DFT results

Within r2SCAN, MgSc2Fe in P4/mmm is found to have a volume of 19.3 Å³ per atom.
Pb3HgTe4 in P1 (P1 order with 46% unlike pairs) was studied in HSE06 (remark: doubtful: it includes the strain energy of another functional's geometry), where its energy difference ΔE with respect to the C2/m ordered configuration equals 2.672 meV atom⁻¹.
Within rVV10+SOC, SrRuAs in P4/nmm is found to have a density of states within about 0.2 eV of the Fermi energy of 0.669 states/eV per atom.
Within PBEsol, Ni3O4 in Cmmm (-1.5% biaxial strain in the (001) plane) is found to have a density of states within about 0.2 eV of the Fermi energy of 0.752 states/eV per atom, a ΔE vs. the undeformed cell of 3.447 meV atom⁻¹ and an average in-plane stress (σxx + σyy)/2 (tensile > 0) of -3.583 GPa.
Bi2TeO6 in Cmce was studied in SG4, where its strong-absorption edge at α = 10 × 10⁴ cm⁻¹ equals 2.636 eV, its 589 nm reflectivity equals 22.41 %, its n(589 nm) equals 2.797, its optical constant k at λ = 589 nm equals 0.053, its n(193 nm) equals 2.556 and its optical constant k at λ = 193 nm equals 1.387.
CdNi5 in Cmmm was studied in SevenNet-0 (machine-learned potential), where its bulk elastic modulus equals 148 GPa.
Ga4SbAs3 in Cm (+3% uniaxial strain along [001]) was studied in r2SCAN+SOC, where its ΔE vs. the undeformed cell equals 7.246 meV atom⁻¹ and its tension-positive uniaxial stress equals 3.179 GPa.
Ga2BN3 in Imm2 (at 10 GPa) was studied in DD-RSH-CAM, where its computed smallest direct gap equals 4.936 eV.
Within LDA, rosiaite-type NiSb2O6 in P-31m is found to have a largest local spin magnetic moment μ_spin of 1.601 μ_B. When NiSb2O6 (P42/mnm) is measured, the ordered moment is 1.6 μB (for Ni, 1.5 K, neutron powder diffraction).
AgC2N3 in Cmcm (+2% uniaxial strain along [001], other dimensions held) was studied in TASK, where its average electron effective mass equals 0.47 mₑ.
Within r2SCAN, Ca2MgPt4Ge3 in P-4m2 (-3% biaxial strain in the (110) plane) is found to have a density of states within about 0.2 eV of the Fermi energy of 0.424 states/eV per atom and an average in-plane stress (σxx + σyy)/2 (tensile > 0) of -0.740 GPa.
LaZnHfAs3 in P21/m (+1.2% uniaxial strain along [001]) was studied in PBEsol, where its volume equals 22.1 Å³ per atom.